According to r2SCAN, Cd<sub>4</sub>Hg<sub>3</sub>S<sub>6</sub>Se in R3m, No. 160 (remark: without LO-TO splitting) has a highest zone-center phonon frequency of 292 cm⁻¹.
According to PET-OMat-S (machine-learned potential), ordered Mg<sub>0.5</sub>Zn<sub>0.5</sub>Cu<sub>2</sub> in F-43m, No. 216 (remark: without LO-TO splitting) has a highest zone-center phonon frequency of 332 cm⁻¹.
According to r2SCAN, Au<sub>2</sub>BaMg<sub>2</sub> in I4/mmm, No. 139 (remark: without LO-TO splitting) has a highest zone-center phonon frequency of 257 cm⁻¹.
According to PET-OMat-S (machine-learned potential), CuGe<sub>2</sub>La in R-3m, No. 166 (remark: without LO-TO splitting) has a highest zone-center phonon frequency of 194 cm⁻¹.
According to rigid-ion Morse (force field), Ba3Sc4O9 in R-3 (remark: without LO-TO splitting) has a highest zone-center phonon frequency of 835 cm⁻¹.
According to PET-OMAD-S (machine-learned potential), ordered In<sub>0.25</sub>Ga<sub>0.25</sub>Al<sub>0.5</sub>P in P-42m, No. 111 (+0.8% uniaxial strain along [001]) (remark: without LO-TO splitting) has a highest zone-center phonon frequency of 414 cm⁻¹.
According to MACE-MPA-0 (machine-learned potential), AgCuN<sub>2</sub>O<sub>2</sub>Sn<sub>2</sub> in Pm, No. 6 (remark: without LO-TO splitting) has a highest zone-center phonon frequency of 712 cm⁻¹.
At the GFN1-xTB (tight binding) level, rock-salt InP in Fm-3m, No. 225 (-2.25% uniaxial strain along [111], other dimensions held) (remark: without LO-TO splitting) shows a highest zone-center phonon frequency of 252 cm⁻¹. As measured, unstrained InP (zinc blende, F-43m) has a highest zone-centre phonon of 302 cm⁻¹ (confocal micro-Raman).